With r2SCAN, we obtain for hexagonal niobium tungsten selenide NbWSe₄ (P6̄m2) a mean density of states in a window of roughly ±0.2 eV centred on EF of 0.447 states/eV per atom.
With LDA+U, we obtain for cuprite (cuprous oxide) (uniaxial [001] strain of -0.75%) an average volume per atom of 12.3 A^3/atom. Experimentally, unstrained Cu2O (Pn-3m) has a volume of 12.97 Å³/atom (diffraction).
With LDA, we obtain for rhombohedral molybdenum tin telluride MoSn₂Te₆ (R3̄) an average volume per atom of 28.8 A^3/atom.
Calculations on face-centered cubic cobalt (uniaxial [111] strain of +1.5%) with revPBE yield a magnetization M of 1.68 Bohr magnetons per atom. Measurements on unstrained Co (fcc, Fm-3m) find a saturation moment per atom of 1.7 μB (bulk phase value).